Within r2SCAN meta-GGA, Co2Si [P-62m] is found to have a volume per atom of 11.1 Å³/atom. Experimentally, Co2Si (Pnma) has a volume of 10.89 Å³/atom (diffraction).

beta-cristobalite AlPO4 [F-43m] was studied in r2SCAN meta-GGA, where its calculated Eg equals 6.04 eV. In the lab, AlPO4 (phase not stated) shows an optical gap of 8.1 eV.

Within PBEsol+DMFT, WFe3 [Pm-3m] is found to have a largest paramagnetic-state d-shell local moment at long times of 0.634 μB, a largest instantaneous d-shell magnetic moment of 1.891 μB and an effective mass enhancement of 1.879.

hexagonal VRu3 [P6_3/mmc] was studied in SevenNet-l3i5 (machine-learned potential) (remark: without LO-TO splitting), where its maximum zone-center phonon frequency (no LO-TO splitting) equals 234 cm^-1.